Calculations on Al5 O12 Sc3 in Ia-3d, No. 230 with r2SCAN yield an electronic permittivity by r2SCAN of 3.70.
Calculations on orthorhombic BiCrO₃ with r2SCAN+U (remark: without scattering by spins) yield a lattice thermal conductivity along a at 300 K by the Boltzmann equation in r2SCAN+U of 2.00 W/(m K), a lattice thermal conductivity along b at 300 K by the Boltzmann equation in r2SCAN+U of 1.83 W/(m K), a lattice thermal conductivity along c at 300 K by the Boltzmann equation in r2SCAN+U of 1.76 W/(m K), a lattice thermal conductivity in its best direction at 300 K by the Boltzmann equation in r2SCAN+U of 2.00 W/(m K) and a mean lattice thermal conductivity with one isotope of each element at 300 K by the Boltzmann equation in r2SCAN+U of 1.87 W/(m K).
Calculations on Li3 O4 Ta1 in P2/c, No. 13 with HSE06 yield a net moment of 0.00 μB/atom.
Calculations on As2 Mg2 Zn1 in P3m1, No. 156 with r2SCAN+rVV10 yield a bulk modulus of 65 GPa.
Calculations on B1 Mn1 O3 in C2/c, No. 15 with r2SCAN+U yield a shear modulus of 76 GPa and a Young's modulus of 196 GPa.
Calculations on hexagonal V₂N with r2SCAN yield a spread of the superconducting gap over the Fermi surface in r2SCAN, with any correction for spin-orbit coupling of 72 %, a London penetration depth without defects in r2SCAN, with any correction for spin-orbit coupling of 67 nm, a coherence length without defects in r2SCAN, with any correction for spin-orbit coupling of 252 nm, a product of λ and the phonons' mean square energy in r2SCAN, with any correction for spin-orbit coupling of 500 meV² and a logarithmic mean energy of the phonons that couple in r2SCAN, with any correction for spin-orbit coupling of 27.4 meV.
Calculations on an As1 Ge1 Sc2(111) slab in Cmcm, No. 63 with r2SCAN yield a surface energy of 0.87 J/m2.
Calculations on a N1 Zr4(111) slab in P2/m, No. 10 with r2SCAN yield a work function of 3.19 eV.
With r2SCAN+rVV10, we obtain for Hg1 La4 Te3 in Pm-3m, No. 221 a net moment of 0.00 μB/atom.
With Boltzmann equation in r2SCAN+rVV10, we obtain for Ag1 As1 In2 Te2 in I-4m2, No. 119 a share of the lattice thermal conductivity that is tunnelling between modes at 300 K by the Boltzmann equation in r2SCAN of 4.21 %, a ratio of the best direction's lattice thermal conductivity to the worst's at 300 K by the Boltzmann equation in r2SCAN of 1.80, a lattice thermal conductivity in its worst direction at 300 K by the Boltzmann equation in r2SCAN of 1.28 W/(m K), a mean width of the phonons, as a share of their frequency, at 300 K by the Boltzmann equation in r2SCAN of 4.75 % and a mean lattice thermal conductivity in r2SCAN with dispersion forces at 300 K of 2 W/(m K).
With r2SCAN with the gap of HSE06, with independent particles, we obtain for Ge1 Mg2 N4 Si1 in Pmn2₁, No. 31 a film's extinction coefficient k at 193 nm of 0.32 and a film's refractive index n at 193 nm of 2.58.
Calculations on rock-salt BaTe with PBEsol yield a net moment of 0.00 μB/atom.
With r2SCAN, we obtain for Ni1 Si2 Sm3 in Pnma, No. 62 a volume of 23.2 Å³/atom.
With r2SCAN, we obtain for Ga8 Te1 in I4/mmm, No. 139 an energy of formation of 0.22 eV/atom.
With Meep, on r2SCAN, we obtain for Cu1 Ni2 O4 in Fd-3m, No. 227 a wire-grid extinction ratio at 248 nm of 14.5 dB and a wire-grid transmittance at 248 nm of 47 %.
Calculations on Ba1 Nb2 O6 Sr1 in P4/mmm, No. 123 with r2SCAN yield a density of 6.25 g/cm³, an energy above competing phases of 1 meV/atom, a cohesive energy of 6.48 eV/atom and a states at Fermi level of 0.25 per eV per atom.
With optB86b-vdW, we obtain for 9R Li an energy of formation of 0.00 eV/atom.
With HSEsol, we obtain for Na4SnO3 in Cc a static permittivity of 7.9.
Calculations on Cd3BeO4 in Pmn21 with HSE06 yield a calculated band gap of 1.84 eV.
With r2SCAN, we obtain for B4 Mo3 in Immm, No. 71 an energy of formation of -0.43 eV/atom.
With r2SCAN, we obtain for a Ga1 Mn5(111) slab in Cmmm, No. 65 a work function of 3.81 eV.
With r2SCAN, we obtain for Nb2Te4O13 in Pc a volume of 15.0 Å³/atom. Experiment gives Nb2Te4O13 (P-1) a volume of 14.45 Å³/atom (diffraction).
With r2SCAN with the coupling to phonons, we obtain for B1 Hf5 N4 in I4/m, No. 87 a Sommerfeld coefficient γ in r2SCAN of 8.14 mJ/(mol K²).
Calculations on As4 Cd1 Mg1 Si2 in I-4, No. 82 with r2SCAN's bands fitted to HSE06's (with spin-orbit coupling) yield a band gap of the bands used, in HSE06 with spin-orbit coupling of 1.85 eV.
With r2SCAN, we obtain for O13 Sr5 Ti5 in P-1, No. 2 a ratio of the second-greatest to the greatest of the three principal plasma energies of 0.65, a share of sunlight that a flat surface absorbs of 79 %, a transmittance of daylight through a film 10 nm thick of 84 %, a plasmonic quality −ε1/ε2 at 633 nm of 0.00, a reflectance at 633 nm of 10 % and a contrast of the reflectance between polarisations at 633 nm of 3 points.
Calculations on the (11-20) surface of LaCuO3 in R-3c with r2SCAN+U yield a surface energy of 1.24 J/m2.
Calculations on As2 Ca1 Mg2 in P-3m1, No. 164 with G0W0@r2SCAN yield an electrons' onset of fast impact ionisation by G0W0 of 5.88 eV, a calculated band gap by G0W0, as the ionisation rates use it of 2.49 eV, a holes' onset of fast impact ionisation by G0W0 of 10.0 eV and a lifetime of electrons 15 eV above the conduction bottom by G0W0 of 0.40 fs.
Calculations on O12 Ra1 Sr3 Zr4 in P4/mmm, No. 123 with r2SCANh yield a volume of 14.4 Å³/atom.
With r2SCAN, we obtain for Li3Zn2Sn4 in P63/mmc a calculated band gap of 0.00 eV.
With HSE06, on the structure from r2SCAN+rVV10, of the electrons alone, at long wavelengths, we obtain for GaAlSb2 in R3m a birefringence in HSE06 of 0.023 and a refractive index in HSE06 of 3.426.
Calculations on Be1 O2 Zn1 in Pna2₁, No. 33 (carriers: electrons) with a model fitted to full electron-phonon transport (PBEsol, on bands fitted to HSE06's) yield a best power factor with electrons, as a mean over directions, by a model fitted to full matrix elements of 5.1 μW/(cm K²).
With HSE06, we obtain for CaIn2P2 in P63/mmc a calculated band gap of 1.16 eV.